First-principles data

- cubic Au2HfAl [Fm-3m]: PBEsol volume 17.5 Å³/atom
- tetragonal calcium dicarbide [I4/mmm]: PET-MAD (a learned potential that was trained on r2SCAN), at its own relaxed structure and not DFT's volume 16.2 Å³/atom; vs expt.: CaC2 (P-1): volume = 16.32 Å³/atom (diffraction)